First-principles data

DFT-r2SCAN run on Sc4TaN5 (space group R-3m) finished: E_form = -2.0 eV per atom
DFT-HSE06 run on RaCu₂GeS₄ (space group #152) finished: calculated energy band gap = 2.4 eV
DFT-r2SCAN run on W₅Pt₃(110) slab (space group #65) finished: work function φ = 4.7 eV
DFT-HSE06 run on CaLaFeSnO₆ (space group #7) finished: largest local moment = 4.05 μB, magnetic polarization J = 0.00 T, energetic preference for ferromagnetism over the lowest-lying alternative ordering = -16 meV per magnetic atom
r2SCAN+U, scaled to measurement run on Ba₂Ca(BO₃)₂ (space group #12) finished: r2SCAN+U-derived photon energy of Mn(II) emission = 2.01 eV
DFT-r2SCAN run on RbPt₅Ge₂ (space group #123) finished: volume per atom = 22 Å³ per atom
DFT-r2SCAN run on Ca₁₆ScAl₂₃O₅₂ (space group #82) finished: magnetization M = 0.0 μB per atom
DFT-PBEsol run on SrNb₈O₁₄ (space group #55) finished: volume per atom = 12 Å³ per atom; vs expt.: volume 12.34 Å³/atom (diffraction)
r2SCAN+rVV10 run on CaZn₂Sb₂(10-13) slab (space group #164) finished: surface energy = 0.6 J m⁻²
DFT-r2SCAN run on Fe₅Ni₂ (space group #139) finished: crystal elongation from the Wulff construction = 1, equilibrium crystal shape (ECS) flatness = 1.05, weighted surface energy of the Wulff shape = 2.428 J m⁻², 5 nm particle formation energy = 0.189 eV per atom, Wadell sphericity of the Wulff polyhedron = 0.97
DFT-r2SCAN run on Na₂Y₂(PO₄)₂(SO₄) (space group #9) finished: magnetization M = 0.0 μB per atom
DFT-r2SCAN run on La₃Bi₂S (space group #164) finished: volume per atom = 33 Å³ per atom
DD-r2SCANH with spin-orbit coupling run on GeTeS (space group P21/c) finished: DD-r2SCANH minimum direct gap minus fundamental gap = 0.16 eV
r2SCANh run on Cu₁₆AsP₁₅N₃₂ (space group #82) finished: volume per atom = 10 Å³ per atom
DFT-HSE06 run on Rb₂MgMoO₂(PO₄)₂ (space group #1) finished: calculated energy band gap = 3.8 eV
DFT-r2SCAN run on Mn₂Fe₅Al(01-18) slab (space group #166) finished: surface energy = 2.0 J m⁻²
the study of a defect in DD-RSH-CAM (with r2SCAN+rVV10's lattice and size correction) run on Ag₂HgGeTeS₃ (space group #8), Hg vacancy (V(Hg)) finished: EA − E_VBM of the defect (DD-RSH-CAM) = 0.45 eV, DD-RSH-CAM depth of the defect's deepest level from the nearer band edge = 0.45 eV
DFT-r2SCAN run on W₁₅IrB₁₆ (space group #5) finished: volume per atom = 10 Å³ per atom
r2SCAN+rVV10 run on Sr₂Pd₆Sn (space group #12) finished: mass per unit volume = 8.68 g/cm³, energy relative to competing phases = 46 meV atom⁻¹, E_coh per atom = 4.37 eV per atom, electronic density of states at the Fermi level N(EF) = 0.26 per eV per atom
RPA, on RPBE's structures run on HfTiN(0001) slab (space group #164), sites: 2 finished: E_ads^RPA(CO) = -2.41 eV
the Bethe-Salpeter equation (on r2SCAN's bands) run on witherite (barium carbonate), gap: HSE06 finished: S1 exciton binding energy (BSE) = 2.005 eV, energy of the first bright exciton relative to the lowest singlet exciton = 1468 meV, energy difference ΔE between the first non-dark singlet state and the lowest singlet state = 1301 meV, total oscillator strength of the lowest bright exciton = 0.42 per nm³, first bright exciton's oscillator strength in its most strongly absorbed polarisation = 1.3 per nm³, singlet–triplet exchange splitting of the lowest exciton = 248.5 meV
DFT-HSE06 run on aluminium tantalate (space group #60) finished: volume per atom = 10 Å³ per atom; vs expt.: volume 10.06 Å³/atom (diffraction)
DFT-r2SCAN run on Ba2MgC6O6N6 (space group R-3) finished: E_form = -1.3 eV per atom
DFT-r2SCAN run on Pd₃P(201) slab (space group #62) finished: surface energy = 1.3 J m⁻²